Simulation summary

| formula | space group | system | functional | remark | result | experiment |
|---|---|---|---|---|---|---|
| W | I4/mmm | - | r2SCAN | - | density of states within about 0.4 eV of the Fermi level 0.591 states/eV per atom | - |
| LaGdCuO$_4$ | Cmcm, No. 63 | - | PBEsol | - | density of states within about 0.4 eV of the Fermi level 0.162 states/eV per atom; spin polarisation near the Fermi level 18.84 %; largest spin moment on one atom 6.764 μB; energy relative to the I4mm order 3.962 meV/atom | - |
| HfV$_3$S$_4$O$_4$ | Cmmm, No. 65 | - | r2SCAN | - | density of states within about 0.4 eV of the Fermi level 0.436 states/eV per atom; spin polarisation near the Fermi level 82.11 %; largest spin moment on one atom 1.376 μB | - |
| TiNiCu$_2$Al$_8$ | P422, No. 89 | +2.4% biaxial strain in the (110) plane | TPSS | - | density of states within about 0.4 eV of the Fermi level 0.452 states/eV per atom | - |
| MoNb$_2$N$_3$ | C2/m, No. 12 | - | PBE | - | density of states within about 0.4 eV of the Fermi level 0.410 states/eV per atom | - |
| ordered Sn$_{0.5}$Si$_{4.5}$C | Cm, No. 8 | - | LDA | - | density of states within about 0.4 eV of the Fermi level 0.124 states/eV per atom | - |
| ReMoN$_2$O$_2$ | Pc, No. 7 | at 4 GPa | r2SCAN | - | density of states within about 0.4 eV of the Fermi level 0.290 states/eV per atom | - |
| copper cobalt sulfide (CuCo$_2$S$_4$) | Fd-3m, No. 227 | - | PBE | - | density of states within about 0.4 eV of the Fermi level 0.487 states/eV per atom | - |
| TiNb3O8 | Immm | at 8 GPa | SCAN | - | density of states within about 0.4 eV of the Fermi level 0.329 states/eV per atom | - |
| HfMn6Sn6 | P6/mmm | +0.75% biaxial strain in the (0001) plane | PBE | - | density of states within about 0.4 eV of the Fermi level 0.564 states/eV per atom; spin polarisation near the Fermi level -4.66 %; largest spin moment on one atom 2.370 μB; energy relative to the unstrained cell 1.526 meV/atom; mean in-plane stress, positive in tension 1.986 GPa | unstrained HfMn6Sn6 (P6/mmm): ordered moment 2.18 μB (for Mn, at 2 K, by neutron diffraction) |
| Hf$_5$ZrN$_6$ | P-6m2, No. 187 | - | WC | - | density of states within about 0.4 eV of the Fermi level 0.250 states/eV per atom | - |
| HfNbSiGeO$_8$ | I-4m2, No. 119 | - | PBE | - | density of states within about 0.4 eV of the Fermi level 0.293 states/eV per atom | - |
| VTiGe$_2$ | Pmmn, No. 59 | on the lattice of HfTiGe2 | revPBE | - | density of states within about 0.4 eV of the Fermi level 0.778 states/eV per atom; spin polarisation near the Fermi level 10.56 %; largest spin moment on one atom 1.065 μB | - |
| Nb$_3$MoS$_8$ | Cm, No. 8 | +2.4% biaxial strain in the (100) plane | r2SCAN | - | density of states within about 0.4 eV of the Fermi level 0.493 states/eV per atom | - |
| La$_4$BiSb | Cmcm, No. 63 | - | r²SCAN+SOC | - | density of states within about 0.4 eV of the Fermi level 1.081 states/eV per atom | - |
| Pt2SeTe3 | Pm | - | rev-vdW-DF2 | - | density of states within about 0.4 eV of the Fermi level 0.352 states/eV per atom; energy relative to the Cm order -1.543 meV/atom | - |
| ZrNbSi2O8 | P1 | - | PBE | doubtful | density of states within about 0.4 eV of the Fermi level 0.338 states/eV per atom | - |
| rubidium graphite (RbC$_8$) | Fddd, No. 70 | at 8 GPa | PBE | doubtful | density of states within about 0.4 eV of the Fermi level 0.174 states/eV per atom | - |
| Sr$_3$LaTaAl$_3$O$_{12}$ | Amm2, No. 38 | +1.6% uniaxial strain along [100] | PBEsol | - | density of states within about 0.4 eV of the Fermi level 0.252 states/eV per atom; energy relative to the unstrained cell 2.166 meV/atom; uniaxial stress, positive in tension 3.877 GPa | - |
| Au5Pd3Sn8 | P-3m1 | +0.75% biaxial strain in the (0001) plane | r2SCAN | - | density of states within about 0.4 eV of the Fermi level 0.369 states/eV per atom; energy relative to the unstrained cell 1.116 meV/atom; mean in-plane stress, positive in tension 1.050 GPa | - |
| RhCo$_3$Ni$_4$Al$_8$ | P4/mmm, No. 123 | +2.25% shear strain between [110] and [001] | r2SCAN | - | density of states within about 0.4 eV of the Fermi level 0.498 states/eV per atom; energy relative to the unstrained cell 2.623 meV/atom; shear stress 3.183 GPa | - |
| Ca$_2$MgPbGe$_2$ | P-4m2, No. 115 | P-4m2 order with 100% unlike pairs | PBEsol | - | density of states within about 0.4 eV of the Fermi level 0.407 states/eV per atom | - |
| SnTe$_5$ | Cmcm, No. 63 | - | optB88-vdW | doubtful | density of states within about 0.4 eV of the Fermi level 0.548 states/eV per atom | - |
| Ti$_2$VSnSe$_8$ | P-3m1, No. 164 | -3.6% biaxial strain in the (0001) plane | LDA (VWN) | - | density of states within about 0.4 eV of the Fermi level 0.448 states/eV per atom; spin polarisation near the Fermi level 6.70 %; largest spin moment on one atom 0.582 μB | - |
| VAsCl | Amm2, No. 38 | -4.5% biaxial strain in the (100) plane | PBE+D3(BJ) | - | density of states within about 0.4 eV of the Fermi level 0.596 states/eV per atom; spin polarisation near the Fermi level 2.81 %; energy relative to the unstrained cell 39.05 meV/atom; mean in-plane stress, positive in tension -9.021 GPa | - |
| Sc$_5$Ge$_3$ | P6$_3$/mcm, No. 193 | - | r2SCAN | - | density of states within about 0.4 eV of the Fermi level 0.564 states/eV per atom | - |
| Mo$_8$N$_5$ | P-4m2, No. 115 | on the lattice of Ti8N5 | r²SCAN+rVV10 | - | density of states within about 0.4 eV of the Fermi level 0.557 states/eV per atom | - |
| Hf3Ni2Si3 | Cmcm | +1% biaxial strain in the (001) plane | optB88-vdW | - | density of states within about 0.4 eV of the Fermi level 0.466 states/eV per atom | - |
| Ta$_3$AlC$_2$ | P6$_3$/mmc, No. 194 | -2.25% biaxial strain in the (0001) plane | PBEsol | - | density of states within about 0.4 eV of the Fermi level 0.155 states/eV per atom | - |
| SnHf$_2$MoS$_8$ | P3m1, No. 156 | - | optB88-vdW | - | density of states within about 0.4 eV of the Fermi level 0.242 states/eV per atom | - |
| Pd6MoSi6 | P6/mmm | - | PBE | - | density of states within about 0.4 eV of the Fermi level 0.441 states/eV per atom | - |
| VPtS$_2$Se$_2$ | P-3m1, No. 164 | +1.6% biaxial strain in the (0001) plane, other dimensions held | PBE+D3(BJ) | - | density of states within about 0.4 eV of the Fermi level 0.491 states/eV per atom; spin polarisation near the Fermi level 71.13 %; largest spin moment on one atom 1.335 μB; energy relative to the unstrained cell 5.200 meV/atom; mean in-plane stress, positive in tension 2.788 GPa | - |